Task: estimate the DFT-PBEsol result for tetragonal ordered CdS0.25Se0.5Te0.25 in P4/mmm.
Answer: B_0 67 GPa

Q: What does hybrid DFT (HSE06) give for Hg2GeTe4 in I-42m?
A: The mean atomic volume is 35.2 A^3/atom.

Q: What does rVV10 give for ErSBr in Pmmn?
A: The largest on-site spin moment is 2.825 μB.

Task: estimate the r2SCAN+rVV10 result for orthorhombic Hf2 O6 Pb1 Sr1 in Imm2 (biaxial ε_∥ = -0.75%, (100) plane).
Answer: computed lowest direct bandgap 4.168 eV

Task: estimate the HSE12 result for orthorhombic Al6 Ni1 Rh5 in Cmmm.
Answer: computed band-gap energy 0.00 eV

Q: What does MACE-MPA-0 (machine-learned potential) give for tetragonal Ni1 Ru2 Ti1 in P4/mmm?
A: The lowest zone-center optical phonon frequency (negative if imaginary) is 97.75 cm-1.

Task: estimate the optB88-vdW result for tetragonal Cd1 Pb3 Se4 in I-42m.
Answer: computed lowest direct bandgap 1.033 eV

Task: estimate the rVV10 result for triclinic C2H2BClF3N in P-1 (pressure: 0.5 GPa).
Answer: mean atomic volume 11.8 A^3/atom
Experimentally, C2H2BClF3N (P-1) at ambient pressure has a volume of 12.98 Å³/atom (173 K, diffraction).

Task: estimate the DFT-PBEsol result for BaSrZr2O6 in Amm2.
Answer: mean atomic volume 14.4 A^3/atom

Task: estimate the AM05 result for orthorhombic Ni5 V1 in Cmmm (uniaxially strained by -3% along [001]).
Answer: DOS within ~0.2 eV of E_F 1.107 states/eV per atom

Task: estimate the rVV10 result for orthorhombic C7H9N in Fdd2.
Answer: mean atomic volume 8.9 A^3/atom
When it is measured, the volume is 9.48 Å³/atom (120 K, diffraction).

Task: estimate the PET-OMat-S (machine-learned potential) result for ZrAl2 in I41/amd.
Answer: B_0 101 GPa

Q: What does PET-OMat-S (machine-learned potential) give for tetragonal Ta1 Ti1 W6 in P4/mmm?
A: The elastic modulus C44 is 83.44 GPa, the ν_H is 0.346, the speed of sound (longitudinal, polycrystalline) is 4.692 km/s, the polycrystalline shear wave velocity is 2.274 km/s and the Debye temperature derived from elastic moduli is 300.1 K.

Task: estimate the r2SCAN+SOC result for Au2CuIn in Fm-3m (remark: doubtful: it includes the strain energy of another functional's geometry).
Answer: enthalpy of formation -0.10 eV per atom

Task: estimate the hybrid DFT (HSE06) result for Mg2Ti3GaO8 in R-3m (on the lattice of Mg2Al3GaO8).
Answer: DOS within ~0.4 eV of E_F 0.219 states/eV per atom

Q: What does LAK give for rhombohedral Ge4 In3 O14 Y1 in R-3m?
A: The computed lowest direct bandgap is 2.887 eV.

Task: estimate the hybrid DFT (HSE06) result for hexagonal Al6 Co1 Ge2 in P-62m (P-62m ordering, 42% unlike pairs) (remark: doubtful: it includes the strain energy of another functional's geometry).
Answer: energy relative to the P-62m ordering with 50% unlike pairs 167.3 meV per atom

Q: What does HSEsol+SOC give for Au7Ni2 in P-31m (-1% uniaxial strain along [1-100])?
A: The computed band-gap energy is 0.00 eV.

Task: estimate the DFT (r2SCAN) result for BaFe2Sb4O14 in C2/c (remark: doubtful: it includes the strain energy of another functional's geometry).
Answer: enthalpy of formation -1.50 eV per atom

Q: What does mBEEF give for CaCoGe in P4/nmm (at 9 GPa)?
A: The mean atomic volume is 16.8 A^3/atom.

Task: estimate the DFT-PBEsol result for tetragonal Ge1 Ni1 V1 in P4/nmm.
Answer: DOS within ~0.2 eV of E_F 1.083 states/eV per atom

Q: What does DFT (r2SCAN) give for monoclinic Cu1 O8 Sb2 Sr2 in C2/m?
A: The crystallographic density D_x is 4.557 g cm⁻³, the average nearest-neighbor distance ⟨d_NN⟩ is 1.967 angstrom, the unit cell dimension a is 12.34 angstrom, the b lattice parameter is 5.441 angstrom, the c-axis lattice parameter is 7.267 angstrom and the angle β between the conventional lattice vectors a and c is 114.3 °.

Task: estimate the hybrid DFT (HSE06) result for tetragonal Co1 Hf2 in I4/mcm.
Answer: mean atomic volume 17.9 A^3/atom

Task: estimate the DFT-PBEsol result for tetragonal Co4 Ga1 Mn3 in P4/mmm.
Answer: enthalpy of formation -0.12 eV per atom